Simulation summary

With hybrid DFT (HSE06), we obtain for a (110)-oriented surface of zinc-blende beryllium oxide (5.4 Å thick film) a CBM depth below vacuum of 1.15 eV. When BeO (P63mc) is measured, the electron affinity is 1.5 eV. Calculations on a neutral O vacancy (site 1 of 3) in a sheet of As2O3 (20-atom cell) with r2SCAN+rVV10 yield a CBM depth below vacuum of 2.39 eV. Calculations on the (010) surface of InGaTe3 [P21/c] (8.1 Å film) with WC yield a CBM depth below vacuum of 4.30 eV. Calculations on the (100) surface of Mg2ZnO3 [Cmc21] (9.8 Å film) with DFT (r2SCAN) yield a CBM depth below vacuum of 2.55 eV. Calculations on a (010)-oriented surface of orthorhombic CdS (cadmium sulfide) [Pmmn] (6.4 Å thick film) with HSEsol+SOC yield a CBM depth below vacuum of 3.92 eV. When CdS (P63mc) is measured, the electron affinity is 4.8 eV (single crystal, photoemission). With HISS, we obtain for a (010)-oriented surface of monoclinic Zn$_{3}$CdSe$_{2}$Te$_{2}$ [Cm] (6.3 Å thick film) a CBM depth below vacuum of 3.30 eV. With sX-LDA, we obtain for a (11-20)-oriented surface of rhombohedral CsHSe [R3m] (11.2 Å thick film) a CBM depth below vacuum of 1.71 eV. Calculations on a slab cut parallel to the (001) plane of ZrS$_{2}$ (zirconium disulfide) (approximately 13 Å thick, with O on the outermost S sites) with DFT (r2SCAN) yield a CBM depth below vacuum of 4.60 eV. With HLE17, we obtain for a freestanding sheet of trigonal Zr$_{2}$HfS$_{6}$ [P-31m] (thickness of 2 layers) a CBM depth below vacuum of 6.58 eV. Calculations on a freestanding sheet of monoclinic CrPS$_{3}$Te [C2/m] (1-layer-thick film) with mTASK yield a CBM depth below vacuum of 4.60 eV. Calculations on a (11-20)-oriented surface of hexagonal SnCdS$_{2}$ [P6$_{3}$mc] (9.9 Å thick film) with DFT (LDA) yield a CBM depth below vacuum of 4.05 eV. With rVV10, we obtain for a freestanding sheet of monoclinic Sn$_{2}$HfS$_{4}$Se$_{2}$ [C2/m] (thickness of 2 layers) a CBM depth below vacuum of 5.79 eV. With hybrid DFT (HSE06), we obtain for the (11-20) surface of In3Al2P4Sb [R3m] (4.1 Å film) a CBM depth below vacuum of 3.42 eV. Calculations on a freestanding sheet of trigonal MnS$_{2}$O$_{6}$F$_{2}$ (manganese(II) fluorosulfate) [P-3] (1-layer-thick film) with r2SCAN+D3(BJ) yield a CBM depth below vacuum of 2.33 eV. With rVV10, we obtain for a freestanding sheet of rhombohedral TeSe$_{2}$ [R-3m] (thickness of 5 layers) a CBM depth below vacuum of 5.59 eV. Calculations on the (001) surface of RbReO4 [I41/a] (9.7 Å film) with DFT (PBEsol) yield a CBM depth below vacuum of 3.23 eV. With hybrid DFT (HSE06), we obtain for a (001)-oriented surface of tetragonal InAs (indium arsenide) [P4$_{2}$/mnm] (6.5 Å thick film) a CBM depth below vacuum of 4.44 eV. When InAs (phase not stated) is measured, the electron affinity is 4.9 eV (vacuum-cleaved surface). With TASK, we obtain for a sheet of TeS2 [C2] (4 layers) a CBM depth below vacuum of 3.39 eV. Calculations on a (010)-oriented surface of monoclinic LuO$_{2}$ [C2/m] (5.3 Å thick film) with optB88-vdW yield a CBM depth below vacuum of 2.02 eV. Calculations on a freestanding sheet of Ga$_{4}$In$_{2}$Te$_{5}$Se with DFT (r2SCAN) (remark: doubtful) yield a CBM depth below vacuum of 3.54 eV. With HISS+SOC, we obtain for a (101)-oriented surface of tetragonal Cs$_{2}$PoCl$_{2}$Br$_{4}$ [I4/mmm] (12.5 Å thick film) a CBM depth below vacuum of 4.25 eV. Calculations on a slab cut parallel to the (110) plane of Ti$_{2}$CrTe$_{4}$ (thickness t ≈ 7 Å (ordered-cell indices), S substitution at the outermost Te sites) with DFT (r2SCAN) (remark: doubtful) yield a CBM depth below vacuum of 4.66 eV. With hybrid DFT (HSE06), we obtain for a (010)-oriented surface of monoclinic Cu$_{2}$LaF$_{6}$ [C2/m] (8.1 Å thick film) a CBM depth below vacuum of 4.61 eV. With DFT (PBEsol), we obtain for a (11-20)-oriented surface of rhombohedral TlErSe$_{2}$ [R-3m] (4.1 Å thick film) (remark: doubtful: the smearing may have much effect on the result) a CBM depth below vacuum of 5.21 eV.